[DFT (PBE)] Rb2PbO3 (Cmc21): cell length a = 11.16 angstrom, length of lattice vector b = 7.466 angstrom, cell length c = 6.143 angstrom, calculated density = 5.532 g cm⁻³, average nearest-neighbor distance = 2.372 angstrom, minimum distance from O to its nearest neighbors = 2.055 angstrom; vs experiment: a = 10.84, b = 7.49, c = 6.01 Å (on the paper's own axes); Rb2PbO3 (Pnma): density 5.84 g/cm³ (single crystal, X-ray density, X-ray diffraction)
[r2SCAN meta-GGA] ordered AgAl0.5Ga0.5Te2 (I-4): cell length a = 6.363 angstrom, cell length c = 12.11 angstrom, calculated density = 5.571 g cm⁻³, average nearest-neighbor distance = 2.674 angstrom
[PBE+D3(BJ)] NbWSSe3 (P3m1): cell length a = 3.312 angstrom, cell length c = 12.52 angstrom, calculated density = 7.620 g cm⁻³, average nearest-neighbor distance = 2.522 angstrom, minimum distance from Se to its nearest neighbors = 2.551 angstrom, d_max from Se to its first coordination shell = 2.575 angstrom
[DFT (PBE)] Ga3Al3N5As (Cm), -2% biaxial strain in the (010) plane: cell length a = 12.08 angstrom, length of lattice vector b = 3.350 angstrom, cell length c = 7.719 angstrom, calculated density = 4.806 g cm⁻³, average nearest-neighbor distance = 1.970 angstrom, minimum distance from Ga to its nearest neighbors = 1.954 angstrom
[DFT (PBEsol)] Cs2InSbBr6 (Fm-3m): cell length a = 11.50 angstrom, calculated density = 4.283 g cm⁻³, average nearest-neighbor distance = 3.067 angstrom, minimum distance from In to its nearest neighbors = 2.956 angstrom, d_max from In to its first coordination shell = 2.956 angstrom
[DFT (PBE)] ordered Sn0.5Si0.5O2 (F222): cell length a = 5.180 angstrom, length of lattice vector b = 10.17 angstrom, cell length c = 16.21 angstrom, calculated density = 3.280 g cm⁻³, average nearest-neighbor distance = 1.736 angstrom, minimum distance from O to its nearest neighbors = 1.626 angstrom
[DFT (PBEsol)] Si2GeO6 (C2): cell length a = 8.657 angstrom, length of lattice vector b = 4.922 angstrom, cell length c = 5.522 angstrom, calculated density = 3.174 g cm⁻³, average nearest-neighbor distance = 1.650 angstrom, angle β between the conventional lattice vectors a and c = 90.65 degrees
[DFT (PBE)] ordered Mg0.5Zn0.5F2 (P-421m): cell length a = 4.747 angstrom, cell length c = 6.269 angstrom, calculated density = 3.896 g cm⁻³, average nearest-neighbor distance = 2.027 angstrom, minimum distance from Mg to its nearest neighbors = 2.022 angstrom, d_max from Mg to its first coordination shell = 2.025 angstrom
[DFT (PBEsol)] Cd2SSe (P3m1), at 1.5 GPa: cell length a = 4.180 angstrom, cell length c = 6.829 angstrom, calculated density = 5.397 g cm⁻³, average nearest-neighbor distance = 2.534 angstrom, minimum distance from Se to its nearest neighbors = 2.593 angstrom, d_max from Se to its first coordination shell = 2.620 angstrom
[DFT-LDA] Mg2CeCu9 (P63/mmc), -2% biaxial strain in the (11-20) plane: cell length a = 4.852 angstrom, cell length c = 15.42 angstrom, calculated density = 7.885 g cm⁻³, average nearest-neighbor distance = 2.466 angstrom, minimum distance from Ce to its nearest neighbors = 2.783 angstrom, d_max from Ce to its first coordination shell = 3.368 angstrom; vs experiment: unstrained Mg2CeCu9 (hexagonal, ordered CeNi3-derived, P63/mmc): a = 5.05, c = 16.29 Å (300 K, powder x-ray diffraction)
[DFT (PBEsol)] LiCo2GaO4 (C2/m), +2% biaxial strain in the (001) plane: cell length a = 11.22 angstrom, length of lattice vector b = 2.883 angstrom, cell length c = 4.986 angstrom, calculated density = 5.567 g cm⁻³, average nearest-neighbor distance = 1.946 angstrom, minimum distance from Li to its nearest neighbors = 2.062 angstrom
[PBE+D3(BJ)] W2MoReSe8 (P3m1), at 2 GPa: cell length a = 3.247 angstrom, cell length c = 24.90 angstrom, calculated density = 9.364 g cm⁻³, average nearest-neighbor distance = 2.521 angstrom, minimum distance from Se to its nearest neighbors = 2.515 angstrom, d_max from Se to its first coordination shell = 2.526 angstrom
[r2SCAN meta-GGA] VTi3Si2Ge2 (Pm), +2.4% biaxial strain in the (010) plane: cell length a = 5.104 angstrom, length of lattice vector b = 3.591 angstrom, cell length c = 6.704 angstrom, calculated density = 5.351 g cm⁻³, average nearest-neighbor distance = 2.506 angstrom, minimum distance from Ge to its nearest neighbors = 2.546 angstrom
[r²SCAN+rVV10] GeBi2Ga2Te7 (P3m1), at 1.5 GPa: cell length a = 4.150 angstrom, calculated density = 7.269 g cm⁻³, average nearest-neighbor distance = 2.900 angstrom, minimum distance from Bi to its nearest neighbors = 3.019 angstrom, d_max from Bi to its first coordination shell = 3.225 angstrom, volumetric strain = -4.251 %
[DFT (PBE)] ordered CoGe0.25Si0.75 (R3): cell length a = 6.336 angstrom, cell length c = 7.818 angstrom, calculated density = 7.197 g cm⁻³, average nearest-neighbor distance = 2.338 angstrom, minimum distance from Co to its nearest neighbors = 2.326 angstrom, d_max from Co to its first coordination shell = 2.798 angstrom
[DFT (PBEsol)] Si (C2/m), under biaxial strain of +1.6% in the (001) plane: cell length a = 14.04 angstrom, length of lattice vector b = 3.908 angstrom, cell length c = 6.268 angstrom, calculated density = 2.185 g cm⁻³, average nearest-neighbor distance = 2.347 angstrom, minimum distance from Si to its nearest neighbors = 2.317 angstrom; vs experiment: unstrained Si (Fd-3m): density 2329 kg/m³ (293 K)
[DFT (PBEsol)] CrMoS6 (P4/mmm), at 4 GPa: cell length a = 4.480 angstrom, cell length c = 8.938 angstrom, calculated density = 3.151 g cm⁻³, average nearest-neighbor distance = 2.217 angstrom, mean Cr-site bond distance (CN = 6) = 2.219 angstrom
[DFT (PBE)] CuFeC2O6 (R-3), -2.25% biaxial strain in the (0001) plane: cell length a = 4.608 angstrom, cell length c = 15.71 angstrom, calculated density = 4.128 g cm⁻³, average nearest-neighbor distance = 1.459 angstrom, minimum distance from Fe to its nearest neighbors = 2.071 angstrom, d_max from Fe to its first coordination shell = 2.071 angstrom
[PBE+D3(BJ)] ordered W0.5Mo0.5SSe (Pm), under biaxial strain of -4.5% in the (001) plane: cell length a = 5.325 angstrom, length of lattice vector b = 3.074 angstrom, cell length c = 6.558 angstrom, calculated density = 8.068 g cm⁻³, average nearest-neighbor distance = 2.420 angstrom, minimum distance from W to its nearest neighbors = 2.376 angstrom
[r2SCAN meta-GGA] cubic GeSe, at 2 GPa: cell length a = 5.564 angstrom, calculated density = 5.847 g cm⁻³, average nearest-neighbor distance = 2.782 angstrom, minimum distance from Se to its nearest neighbors = 2.782 angstrom, d_max from Se to its first coordination shell = 2.782 angstrom, volumetric strain = -2.930 %; vs experiment: GeSe (high-temperature cubic B1, Fm-3m) at ambient pressure: a = 5.73 Å; GeSe (orthorhombic, Pnma) at ambient pressure: density 5.52 g/cm³
[DFT (PBEsol)] HfZrCrN3 (Imm2) (remark: doubtful): cell length a = 3.036 angstrom, length of lattice vector b = 3.536 angstrom, cell length c = 11.90 angstrom, calculated density = 9.452 g cm⁻³, average nearest-neighbor distance = 1.981 angstrom
[DFT (PBEsol)] PbSi2C3 (P63mc), under biaxial strain of -1.5% in the (11-20) plane: cell length a = 3.245 angstrom, cell length c = 16.13 angstrom, calculated density = 6.685 g cm⁻³, average nearest-neighbor distance = 1.908 angstrom, minimum distance from Si to its nearest neighbors = 1.821 angstrom, d_max from Si to its first coordination shell = 1.980 angstrom
[DFT (PBEsol)] CdHgSSe (R3m), -3% biaxial strain in the (0001) plane: cell length a = 4.110 angstrom, cell length c = 21.30 angstrom, calculated density = 6.778 g cm⁻³, average nearest-neighbor distance = 2.538 angstrom, minimum distance from S to its nearest neighbors = 2.507 angstrom, d_max from S to its first coordination shell = 2.542 angstrom
[r2SCAN meta-GGA] Ta3Mo5 (Pmmm), under biaxial strain of -3% in the (010) plane: cell length a = 3.112 angstrom, length of lattice vector b = 4.639 angstrom, cell length c = 8.856 angstrom, calculated density = 13.28 g cm⁻³, average nearest-neighbor distance = 2.691 angstrom, minimum distance from Ta to its nearest neighbors = 2.655 angstrom